{"formula": "Cd2Br3", "sg": "P-3m1", "xc": "DD-RSH-CAM with spin-orbit coupling", "theoretical band gap [eV]": 1.23}
{"formula": "YCs3As2O6", "sg": "P-3m1", "xc": "HSE06 hybrid DFT", "theoretical band gap [eV]": 4.25}
{"formula": "Al3CoO6", "sg": "R-3", "xc": "r2SCAN meta-GGA", "theoretical band gap [eV]": 2.41}
{"formula": "Ca2PbI6", "sg": "P-31m", "xc": "DD-RSH-CAM with spin-orbit coupling", "theoretical band gap [eV]": 3.91}
{"formula": "CsCl-type CsBr", "sg": "Pm-3m", "xc": "an optimally tuned hybrid with spin-orbit coupling", "theoretical band gap [eV]": 7.41, "lab value": "band gap = 7.3 eV"}
{"formula": "Ga9Ir2", "sg": "Pc", "xc": "r2SCAN meta-GGA", "theoretical band gap [eV]": 0.00, "lab value": "band gap = 0 eV (a metal, no gap)"}
{"formula": "Sr3BN3", "sg": "P4/mmm", "xc": "DD-r2SCANH with spin-orbit coupling", "theoretical band gap [eV]": 1.85}
{"formula": "NbTaO2N2", "sg": "P-1", "xc": "DD-r2SCANH with spin-orbit coupling", "theoretical band gap [eV]": 2.87}
{"formula": "TiLi4S4", "sg": "I-42m", "xc": "r2SCAN+rVV10", "theoretical band gap [eV]": 2.70}
{"formula": "SiAs2O7", "sg": "P63/m", "xc": "DD-r2SCANH with spin-orbit coupling", "theoretical band gap [eV]": 7.66}
{"formula": "NiCu2Zn", "sg": "P4/mmm", "xc": "GGA-PBE", "theoretical band gap [eV]": 0.00}
{"formula": "AlInSiSe4", "sg": "I222", "xc": "HSE06 hybrid DFT", "theoretical band gap [eV]": 2.99}